{"formula": "SrIrAl4Si2", "sg": "No. 123", "case": "lattice fixed to that of CaIrAl4Si2", "xc": "DFT-r2SCAN", "theoretical E_gap [eV]": 0.00}
{"formula": "NaAgSe", "sg": "No. 67", "case": "lattice fixed to that of NaAgS", "xc": "WC", "theoretical E_gap [eV]": 1.90}
{"formula": "Au3AgNi2", "sg": "No. 123", "xc": "r2SCAN+rVV10", "theoretical E_gap [eV]": 0.00}
{"formula": "Sr3CaAu4As4", "sg": "C2/m", "xc": "DFT-HSE06", "theoretical E_gap [eV]": 0.00}
{"formula": "YNi6P4", "sg": "No. 187", "xc": "TPSS", "theoretical E_gap [eV]": 0.00}
{"formula": "CuAl4", "sg": "No. 166", "xc": "DFT-PBEsol", "theoretical E_gap [eV]": 0.00}
{"formula": "FePt3B2", "sg": "No. 42", "xc": "HISS", "theoretical E_gap [eV]": 0.00}
{"formula": "TiAs2S6", "sg": "No. 146", "case": "(0001) biaxial strain, ε = -1.5%", "xc": "r2SCANh+SOC", "theoretical E_gap [eV]": 2.04}
{"formula": "sphalerite-type CdSe", "case": "(110) biaxial strain, ε = -1.2%", "xc": "PBEsol+D3(BJ)", "theoretical E_gap [eV]": 0.51, "experimental value": "unstrained CdSe (sphalerite, F-43m): band gap 1.7 eV (300 K, direct)"}
{"formula": "ordered HfS1.25Te0.75", "sg": "No. 6", "case": "under uniaxial strain of +1.6% in the [100] direction, other dimensions fixed", "xc": "MVS", "theoretical E_gap [eV]": 0.29}
{"formula": "Th3P4-type Zr3N4", "xc": "WC", "theoretical E_gap [eV]": 0.63, "experimental value": "band gap 1.6 eV (cubic Th3P4 type, direct; spectroscopy combined with theory, soft X-ray spectroscopy)"}
{"formula": "MgGa2Te4", "sg": "No. 111", "xc": "DFT-r2SCAN", "theoretical E_gap [eV]": 1.03}
{"formula": "ZrGa2Al", "sg": "No. 123", "xc": "DFT-HSE06", "theoretical E_gap [eV]": 0.00}
{"formula": "YInSi2O7", "sg": "No. 5", "xc": "DFT-HSE06", "theoretical E_gap [eV]": 5.52}
{"formula": "Bi3SbIn4O12", "sg": "No. 6", "xc": "DFT-HSE06", "theoretical E_gap [eV]": 3.34}
{"formula": "Ba3B2Sn3O12", "sg": "No. 189", "case": "lattice fixed to that of Ba3B2Ti3O12", "xc": "DFT-HSE06", "theoretical E_gap [eV]": 5.25}
{"formula": "TaNbCo3Cu", "sg": "No. 160", "case": "under biaxial strain of +3% in the (0001) plane, other dimensions fixed", "xc": "DFT-PBEsol", "theoretical E_gap [eV]": 0.00}
{"formula": "ordered Mg0.5Cd0.5Te", "sg": "No. 122", "xc": "DFT-r2SCAN", "theoretical E_gap [eV]": 2.10}
{"formula": "RhZr2", "sg": "I4/mcm", "xc": "HSEsol", "theoretical E_gap [eV]": 0.00, "experimental value": "band gap 0 eV (a metal, no gap)"}
{"formula": "BaMgAg2V2O8", "sg": "No. 147", "xc": "HLE16", "theoretical E_gap [eV]": 3.47}
{"formula": "LiSbS", "sg": "No. 11", "xc": "HSE12s", "theoretical E_gap [eV]": 0.00}
{"formula": "Ca2HfS4", "sg": "No. 139", "xc": "DFT-PBEsol", "remark": "doubtful: the gap is so narrow that the bands may be crossed or inverted", "theoretical E_gap [eV]": 0.09}
{"formula": "GaAl3N2P2", "sg": "No. 6", "case": "+3% [001] uniaxial strain", "xc": "GW (G0W0@HSE06)", "theoretical E_gap [eV]": 1.86}
{"formula": "WPd4", "sg": "No. 166", "xc": "DFT-HSE06", "theoretical E_gap [eV]": 0.00}
{"formula": "Bi4O7", "sg": "No. 2", "case": "(001) biaxial strain, ε = +1%", "xc": "HSE12+SOC", "theoretical E_gap [eV]": 2.47, "experimental value": "unstrained Bi4O7 (P-1): band gap 1.89 eV (optical gap quoted from earlier work)"}
{"formula": "Ga3AlBAs5", "sg": "No. 44", "xc": "vdW-DF-cx", "theoretical E_gap [eV]": 0.52}
{"formula": "Rb3TeH", "sg": "No. 221", "xc": "DFT-HSE06", "theoretical E_gap [eV]": 3.45}
{"formula": "Na2YBiO4", "sg": "No. 10", "case": "under 7.5 GPa pressure", "xc": "GW (G0W0@LDA)", "theoretical E_gap [eV]": 3.62}
{"formula": "HfNbZn6", "sg": "No. 123", "xc": "optB88-vdW", "theoretical E_gap [eV]": 0.00}
{"formula": "Ag3AuSe2", "sg": "R-3m", "xc": "HSEsol", "theoretical E_gap [eV]": 2.35, "experimental value": "Ag3AuSe2 (I4132): band gap 0.9 eV (powder, diffuse reflectance)"}
{"formula": "SrNiGe3", "sg": "Fmm2", "xc": "DFT-HSE06", "theoretical E_gap [eV]": 0.00}
{"formula": "La2NiAg", "sg": "No. 160", "xc": "DFT-HSE06", "theoretical E_gap [eV]": 0.00}